TiPdGe [P-62m], +3.6% equibiaxial strain in (0001), other strain components zero by SevenNet-0 (machine-learned potential) => frequency of the lowest Γ-point optical mode (negative values denote imaginary frequencies) 50.01 1/cm
L12 LaPb3 [Pm-3m] by GGA-PBEsol => ν (Hill average) 0.299, polycrystalline longitudinal elastic wave velocity vl 2.880 km/s, polycrystalline transverse sound velocity 1.543 km/s, elastic Debye temperature θD 166.8 K
Zr2Fe2Ga [C2/m] by HISS => density of states within about 0.4 eV of the Fermi energy 0.357 states/eV per atom
ScPt6Zn [P4/mmm] by LDA => formation energy per atom -0.7 eV per atom
Ir3RhIn4 [Im-3m] by r²SCAN => crystallographic density Dx 14.16 g/cm3, ⟨dNN⟩ 2.788 angstrom, a-axis lattice constant 6.439 angstrom, mean Rh–neighbor distance (8 nearest neighbors) 2.788 angstrom, mean Ir–neighbor distance (8 nearest neighbors) 2.788 angstrom
MgCuPd2 [P4/mmm] by GGA-PBEsol => ⟨vF⟩ 7.256 10⁵ m/s
RbLiMgSe2 [I-4m2] by GGA-PBEsol => directionally averaged long-wavelength refractive index 2.084, birefringence n∥ − n⊥ relative to the optic axis -0.080
ScZrZn2 [Amm2] by HSE (remark: doubtful: it includes the strain energy of another functional's geometry) => formation energy per atom -0.2 eV per atom
HgZn2S3 [R3m] by PET-OMat-S+D3(BJ) (machine-learned potential) => polycrystalline shear modulus in the Voigt-Reuss-Hill approximation 26.08 GPa, VRH-averaged elastic modulus E 69.39 GPa, elastic tensor component C11 99.44 GPa, elastic tensor component C12 50.32 GPa, elastic tensor component C13 46.69 GPa, elastic tensor component C33 130.0 GPa
rubidium dibromoiodate [R-3m] by LDA => elastic tensor component C44 -0.88 GPa
TiNb2Ru2N5 [P3m1] by PET-OMAD-S (machine-learned potential) => frequency of the lowest Γ-point optical mode (negative values denote imaginary frequencies) -170.5 1/cm
Sc2Ti3N4 [P-3m1] by PET-OMAD-S (machine-learned potential) (remark: doubtful: the cell is unstable against strain in DFT) => polycrystalline shear modulus in the Voigt-Reuss-Hill approximation 118.0 GPa, VRH-averaged elastic modulus E 294.8 GPa, elastic tensor component C11 389.7 GPa, elastic tensor component C12 87.16 GPa, elastic tensor component C13 111.5 GPa, elastic tensor component C33 365.3 GPa
LiZnP [F-43m] by ωB97X => calculated band gap Eg 6.3 eV [observed: band gap = 2.04 eV (optical measurement at room temperature)]
Ga2AlN2P [Imm2] by MACE-MPA-0 (machine-learned potential) (remark: without LO-TO splitting) => highest optical phonon frequency at Γ 536 1/cm
NaLiIn2Te4 [I-4], under +3% shear between [001] and [100] by r²SCAN => ⟨dNN⟩ 2.833 angstrom, minimum first-shell distance around In 2.796 angstrom, d_max from In to its first coordination shell 2.821 angstrom
YK2BiSeS3 [Pm] by GGA-PBEsol (remark: without LO-TO splitting) => highest optical phonon frequency at Γ 249 1/cm